CuInOTe in Pmm2, at 1 GPa
functional: DFT (PBEsol)
length of lattice vector a: 3.813 Å
b-axis length: 3.992 Å
c: 5.281 Å
volumetric mass density: 6.650 g/cm3
average nearest-neighbor distance: 2.226 Å
minimum distance from Te to its nearest neighbors: 2.522 Å

calcium aluminum niobium oxide (Ca3AlNbO7) in I4mm
functional: DFT (PBEsol)
electron effective mass: 0.40 m₀

zinc-blende GaAs in F-43m
functional: DFT-LDA
G_Hill: 44.91 GPa
modulus of elasticity (Hill average): 112.2 GPa
single-crystal elastic constant C11: 116.4 GPa
single-crystal elastic constant C12: 53.73 GPa
single-crystal elastic constant C44: 57.16 GPa
expt.: shear modulus = 47 GPa (polycrystal, 298 K), Young's modulus = 116 GPa, C11 = 118.8 GPa (zinc blende), C12 = 53.8 GPa (zinc blende, 300 K), C44 = 59.107 GPa (single crystal, 298 K)

aluminum niobium carbide (AlNbC2) in R-3m
functional: DFT (PBE)
V/N: 10.5 A^3/atom

manganous oxide in R-3m
functional: DFT (PBE)
directionally averaged hole effective mass (harmonic mean): 0.745 m₀
maximum site-projected spin moment: 4.628 μ_B
expt.: ordered moment = 4.61 μB (for Mn, 2 K, neutron powder diffraction)

LaPd2Ga3 intermetallic in P6/mmm, (10-10) plane strained biaxially by +1.2%
functional: DFT (PBE)
V/N: 19.2 A^3/atom
expt.: unstrained LaPd2Ga3 (P6/mmm): volume = 18.29 Å³/atom (diffraction)

cadmium zinc sulfide (CdZn2S3) in P3m1, ε_[11-20] = +1.5%, uniaxial
functional: CHGNet 0.3.0 (machine-learned potential)
energy relative to the unstrained structure: 0.673 meV atom⁻¹
applied uniaxial stress (σ > 0 for tension): 0.686 GPa

yttrium aluminum nitride (YAlN2) in P4/mmm
functional: DFT (PBEsol)
ΔHf: -1.16 eV atom⁻¹

SnSi3Ge4 in Amm2, [100]–[001] shear strain: +1.2%
functional: GFN1-xTB (tight binding)
energy relative to the unstrained structure: 0.384 meV atom⁻¹
shearing stress (τ): 0.424 GPa

scandium aluminum gallium oxide (Sc2AlGaO6) in R3, (0001) plane strained biaxially by +2.4%
functional: DFT-LDA
computed smallest direct gap: 3.820 eV

InScAl2N4 in P3m1
functional: DFT (PBE)
computed smallest direct gap: 1.598 eV

alpha-Ga2O3 in R-3c, -1.2% biaxial strain in the (0001) plane
functional: DFT (PBEsol)
lowest optical phonon frequency at Γ (imaginary shown as negative): 155.3 1/cm
orientationally averaged electronic relative permittivity εr,∞: 4.368
zero-frequency electronic refractive index (directional average): 2.090
double refraction (ne − no): -0.015
expt.: Ga2O3 (R-3c): refractive index = 2.01 (film, 269 nm, at 633 nm, spectroscopic ellipsometry); unstrained Ga2O3 (α, corundum, R-3c): electronic permittivity = 3.69

indium gallium antimonide (InGa2Sb3) in Cm, ordered, space group Cm, 50% unlike pairs
functional: DFT (PBEsol)
ΔHf: -0.09 eV atom⁻¹

Pb8Se7Te in C2/m, (100) plane strained biaxially by -1%
functional: r2SCAN meta-GGA
energy relative to the unstrained structure: 1.424 meV atom⁻¹
half-trace of the in-plane stress tensor (compression negative): -0.740 GPa

TiTaCo6 intermetallic in P4/mmm, ε_[100] = +3.6%, uniaxial
functional: RPBE
V/N: 12.2 A^3/atom

LiCdPtSn intermetallic in F-43m
functional: DFT-LDA
bulk modulus B: 112 GPa

GeBi2Se2Te2, nanosheet, uniaxially strained in-plane by -1%, normal to a shortest lattice vector
functional: PET-OMAD-S (machine-learned potential)
energy relative to the unstrained structure: 0.368 meV atom⁻¹
uniaxial stress (tension positive): -0.569 N/m

Ge2SeTe in Cm
functional: r2SCAN meta-GGA
remark: doubtful
electron effective mass: 0.21 m₀

Sn4Se3S5 in Cm
functional: PBE+D3(BJ)
V/N: 23.7 A^3/atom

PbSi3C4 in Pmm2
functional: RPBE
remark: doubtful: it includes the strain energy of another functional's geometry
ΔHf: 0.28 eV atom⁻¹

cubic double perovskite TaBiBa2O6, ε_[001] = -1.5%, uniaxial
functional: DFT (PBE)
remark: without LO-TO splitting
top zone-centre optical mode: 790 1/cm

vanadium nickel phosphide (V3NiP2) in Pm
functional: DFT (PBE)
net magnetic moment μ: 0.00 μB/atom

PdF2-type magnesium difluoride, at 5 GPa
functional: DFT (PBE)
electron effective mass: 0.51 m₀

PdNiZn2 intermetallic in Pmmm, [100]–[001] shear strain: +3.6%
functional: r2SCAN meta-GGA
mean density of states in a window of roughly ±0.2 eV centred on EF: 0.268 states/eV per atom
mean magnitude of the group velocity on the Fermi surface: 8.087 10⁵ m/s
energy relative to the unstrained structure: 3.180 meV atom⁻¹
shearing stress (τ): 2.383 GPa

Fe7Ni intermetallic in Im-3m, +1.6% (111) biaxial strain, out-of-plane dimension fixed
functional: DFT (PBE)
mean density of states in a window of roughly ±0.2 eV centred on EF: 0.860 states/eV per atom
spin polarisation of the electronic states near the Fermi level: -31.09 %
maximum site-projected spin moment: 2.666 μ_B
energy relative to the unstrained structure: 5.602 meV atom⁻¹
half-trace of the in-plane stress tensor (compression negative): 5.426 GPa

platinum palladium ruthenium silicide (PtPd2RuSi4) in Pm
functional: SevenNet-l3i5 (machine-learned potential)
remark: without LO-TO splitting
top zone-centre optical mode: 366 1/cm

C16 Zr2Ni in I4/mcm, +2% biaxial strain in the (001) plane
functional: EAM (force field)
energy relative to the unstrained structure: 6.272 meV atom⁻¹
half-trace of the in-plane stress tensor (compression negative): 2.759 GPa

Sn2S3Se, sheet
functional: PW91
computed smallest direct gap: 1.181 eV

zinc cadmium telluride (ZnCd3Te4) in P-43m, -3.6% [110] uniaxial strain, lateral dimensions fixed
functional: bond-order (force field)
energy relative to the unstrained structure: 8.889 meV atom⁻¹
applied uniaxial stress (σ > 0 for tension): -2.489 GPa

AgCuAl6 in P4/mmm
functional: EAM (force field)
V/N: 16.1 A^3/atom

lithium carbide (LiC) in Immm
functional: MACE-MPA-0 (machine-learned potential)
remark: without LO-TO splitting
top zone-centre optical mode: 1764 1/cm
expt.: highest zone-centre phonon = 1872 cm⁻¹ (powder, Raman at room temperature)

thallium manganese fluoride (Tl2MnF4) in P4_122
functional: PBE+U
ΔHf: -2.40 eV atom⁻¹